crystal	space group	case	measured	functional	remark	calculated bandgap [eV]
BiSb	R3m	(11-20) surface, 8.9 Å film	-	PBEsol+D3	doubtful: the gap is so narrow that the bands may be crossed or inverted	0.13
chalcopyrite copper gallium sulfide	I-42d	-	band gap 2.43 eV (chalcopyrite)	r2SCAN+D3(BJ)	-	1.04
GeSiS3O	P1	-	-	HSE06@PBE	-	3.92
TaNb5S4O4	Pm	-	-	PBE	-	0.00
VMoN2	P63/mmc	(11-20) surface, 4.2 Å film	-	LDA	-	0.00
anti-CdI2-type dititanium oxide	-	-	-	optB86b-vdW	-	0.00
AgCu2Al3 (110)	P2/m	9.5 Å film	-	LDA	-	0.00
ZnTe	F-43m	(110) surface, 8.7 Å film	bulk ZnTe (cubic, F-43m): band gap 2.26 eV (300 K)	HSE06	-	2.62
PdP2 (palladium diphosphide)	C2/c	(001) slab, 12.4 Å film	bulk PdP2 (C2/c): band gap 0.65 eV	PBEsol	-	0.00
brookite (titanium dioxide)	-	(010) slab, 13.9 Å film	bulk TiO2 (brookite, Pbca): band gap 3.0 eV	HSE06	-	3.79
InGa4As4Sb (11-20)	R3m	6.2 Å film	-	PBEsol	-	0.15
ZrI4 (zirconium tetraiodide)	P2/c	-	-	HSE06	-	2.58
VMoCo4	C2/m	-	-	WC	-	0.00
cubic boron nitride	-	-	band gap 6.4 eV (zincblende, 300 K, indirect)	r2SCAN	-	4.97
hcp Cd	P63/mmc	(0001) surface, 22.6 Å film	bulk Cd (P63/mmc): band gap 0 eV (a metal, no gap)	PBE	-	0.00
WPt3	I4/mmm	(100) surface, 3.9 Å film	-	PBE	-	0.00